Simulation summary

formula, space group, system, lab value, theory, calculated band gap E_g [eV]
cubic indium nitride, -, -, "band gap 0.61 eV (zincblende, direct)", PBE0, 1.05
rutile magnesium fluoride, #136, +1% biaxial strain parallel to (001), "unstrained MgF2 (P42/mnm): optical gap 11.8 eV (single crystal, approximate one-photon absorption edge)", GW (G0W0 from PBE), 11.06
AsB2N, #187, -, -, DFT-r2SCAN, 0.00
Mo2Se3Te, #156, "-3% (0001) biaxial strain, out-of-plane dimension fixed", "Mo2Se3Te (alloy, P63/mmc): optical gap 1.42 eV (1 layer, photoluminescence peak)", PBE0, 1.75
Al7Ga2P3As6, Cm, -4.5% uniaxial strain along [100], -, HSE06@PBE, 1.51
AgCrP2Se6, -, "nanosheet, uniaxial ΔL/L_0 = +3.6% along the in-plane direction orthogonal to a shortest lattice vector", -, DFT-PBEsol, 0.84
CuPt-ordered GaInP2, -, +1.5% biaxial strain parallel to (0001), "unstrained GaInP2 (R3m): band gap 1.8 eV (spontaneously ordered sample, approximate value)", DFT-PBEsol, 0.39
copper aluminum oxide (CuAlO2), #156, -, -, revTPSS, 0.00
Re2Se7TeW2, #6, "uniaxial strain ∥ [100]: +3%, transverse dimensions constant", -, PBE+D3(BJ), 0.00
NaH2AlCO5, Imma, +2% uniaxial strain along [001], -, PBE0@PBE, 7.90
Al2BiLuO6, #123, -, -, WC, 2.69
AlHfW, #187, -, -, DFT-PBEsol, 0.00